- M-YTaO4 (C2/c), La substituting for Y, 25% La: WC calculated width of the largest electronic gap close to EF 4.150 eV, calculated HOMO-LUMO energy gap ΔEHL 4.150 eV [experiment: undoped YTaO4 (C2/c): optical gap = 5.0 eV (single crystal, absorption edge from Tauc plots of polarized transmittance)]
- inverse perovskite InLa₃N, nitrogen-site carbon (CN), dopant: C, 12.5%: r2SCAN+rVV10 D(E) averaged from about 0.4 eV below to about 0.4 eV above EF 0.494 states/eV per atom
- CaCoSi (P4/nmm), cobalt-site manganese (MnCo), substitution level 1/8: mBEEF D(E) averaged from about 0.4 eV below to about 0.4 eV above EF 0.572 states/eV per atom
- ordered Ta₀.₅Nb₀.₅Mo (P4/mmm), molybdenum-site tungsten (WMo), dopant: W, 6.25%: vdW-DF3-opt1 D(E) averaged from about 0.4 eV below to about 0.4 eV above EF 0.680 states/eV per atom